Calculated properties

[LDA+U] NiC₂N₂SeS (Cm, monoclinic), spin spiral with a rotation angle of 120°: net magnetization = 0.00 Bohr magnetons per atom
[DFT (LDA)] Mn₃N₂ (I4/mmm, tetragonal), uniaxial strain ∥ [001]: +3% (remark: not the ground state): net magnetization = 1.28 Bohr magnetons per atom
[BLYP+SOC] LiCe₂RuO₆ (C2/m, monoclinic): net magnetization = 0.10 Bohr magnetons per atom
[DFT-r2SCAN] NpIr₂Si₂ (P4/nmm, tetragonal), uniaxial strain ∥ [001]: +1.5% (remark: not the ground state): net magnetization = 0.73 Bohr magnetons per atom
[DFT (LDA)] Fe3CoPdMn (P3m1): net magnetization = 2.15 Bohr magnetons per atom
[LDA+SOC] CuFePb (P4/nmm, tetragonal): net magnetization = 0.73 Bohr magnetons per atom
[DFT-PBEsol] ordered Ba₀.₅Sr₀.₅FeO₃ (P4/mmm, tetragonal), strained +4.5% in shear between [001] and [100]: net magnetization = 0.72 Bohr magnetons per atom
[DFT (LDA)] FePt₆Cu (P4/mmm, tetragonal): net magnetization = 0.47 Bohr magnetons per atom [measured: FePt6Cu (alloy, Pm-3m): saturation moment per atom 0.5125 μB (5 K, SQUID magnetization at 5 T)]
[MS1] Mn₂PtNi₆ (C2/m, monoclinic): net magnetization = 1.35 Bohr magnetons per atom
[N12] MnFeSn (Pnma): net magnetization = 1.59 Bohr magnetons per atom
[vdW-DF-C09] RbIrSbO6 (P312): net magnetization = 0.16 Bohr magnetons per atom
[DFT-r2SCAN] Rb₃ErV₂O₈ (P-3m1, trigonal), cell parameters taken from K₃ErV₂O₈: net magnetization = 0.21 Bohr magnetons per atom
[DFT-PBEsol] Tl₂CoSnTe₄ (I-42m, tetragonal): net magnetization = 0.00 Bohr magnetons per atom
[r²SCAN-L] CaCrO₂ (P4/mmm, tetragonal), cell parameters taken from CaCuO₂: net magnetization = 0.72 Bohr magnetons per atom
[DFT-PBEsol] Li14MnCuO9 (P3), +1% biaxial strain in the (0001) plane: net magnetization = 0.16 Bohr magnetons per atom
[DFT-PBEsol] FePO₄ (C2, monoclinic): net magnetization = 0.00 Bohr magnetons per atom